optB86b-vdW run on MnP-type IrSi [Pnma] finished: computed E_g = 0.00 eV
r2SCAN run on Ti2SnC MAX phase [P63/mmc] finished: lattice constant a = 3.167 Å, cell length c = 13.723 Å [experiment: a = 3.16, c = 13.68 Å]
vdW-DF-cx run on Cu (copper) finished: bulk modulus = 160 GPa [experiment: bulk modulus = 140 GPa (cold-drawn)]
r2SCAN run on B2 RhGa [Pm-3m] finished: heat of formation = -0.73 eV atom⁻¹ [experiment: formation enthalpy = -146.4 kJ/mol (powder, high-temperature direct synthesis calorimetry)]
revPBE+D3 run on cubic perovskite potassium cobalt trifluoride finished: computed minimum vertical gap between the valence and conduction bands = 0.82 eV
r2SCAN+D4 run on YbAgGe (ytterbium silver germanide) [P-62m] finished: heat of formation = -0.57 eV atom⁻¹
vdW-DF3-opt2 run on Cu2ZnSiS4 [Pmn21] finished: heat of formation = -0.60 eV atom⁻¹
vdW-DF2 run on CeSn3 intermetallic [Pm-3m] finished: lattice constant a = 4.950 Å [experiment: a = 4.72 Å (cubic)]
r2SCAN+D3, with HSE06's ε∞ run on ilmenite nickel titanium oxide [R-3] finished: static dielectric constant = 18.7 [experiment: static permittivity = 17.1 (powder, impedance spectroscopy at 1 kHz)]
HLE17 run on Bi2Hg3S2Cl8 [C2/m], on the r2SCAN+rVV10 structure finished: computed E_g = 3.46 eV [experiment: band gap = 3.26 eV (optical measurement)]
LAK run on A15 V3Ge [Pm-3n] finished: computed E_g = 0.05 eV [experiment: band gap = 0 eV (a metal, no gap)]
LAK run on EuTiO3 [Pm-3m] finished: lattice constant a = 3.930 Å [experiment: a = 3.897 Å (perovskite type)]
r2SCAN0 run on ZnCr2O4 [Fd-3m] finished: computed E_g = 6.14 eV
PBE+D3 run on lithiophilite (LMP) (remark: D3 may have made this false) finished: volume per atom = 10.7 A^3/atom [experiment: volume = 10.81 Å³/atom (diffraction)]
r2SCAN0 run on Cd4As2Br3 [Pa-3], on the r2SCAN+rVV10 structure finished: computed minimum vertical gap between the valence and conduction bands = 2.76 eV
SCAN run on AuCu3-type LaPd3 finished: heat of formation = -0.82 eV atom⁻¹
HSE06+D3 run on hafnium indium carbide MAX phase finished: volume per atom = 17.0 A^3/atom
r2SCAN+rVV10 run on La2Ti2O7 [P21] finished: atomisation energy per atom = 7.18 eV atom⁻¹
G0W0@r2SCAN run on AlSb (aluminium antimonide), on the r2SCAN+rVV10 structure finished: computed minimum vertical gap between the valence and conduction bands = 2.60 eV [experiment: smallest direct gap = 2.22 eV (single crystal, 300 K, p-type, electroreflectance)]
PBE0 run on CuP2 (copper diphosphide) [P21/c] finished: lattice constant a = 5.805 Å, b lattice parameter = 4.812 Å, cell length c = 7.530 Å, lattice angle β = 112.55 ° [experiment: a = 5.8, b = 4.806, c = 7.526 Å (X-ray diffraction, on the paper's own axes)]
QSGW run on LiInS2 (lithium indium sulfide) [Pna21], on the r2SCAN structure finished: computed E_g = 4.49 eV [experiment: band gap = 3.57 eV (298 K)]
HSE06 run on Zn2In2S5 (zinc indium sulfide) [R3m] finished: lattice constant a = 3.897 Å, cell length c = 45.756 Å [experiment: a = 3.85, c = 46.27 Å (IIIa, 300 K)]
rev-vdW-DF2 run on FeSO4 (ferrous sulphate) [Pnma] finished: computed minimum vertical gap between the valence and conduction bands = 0.20 eV
r2SCAN run on GdFeO3 [Pnma] finished: volume per atom = 11.5 A^3/atom [experiment: volume = 11.50 Å³/atom (diffraction)]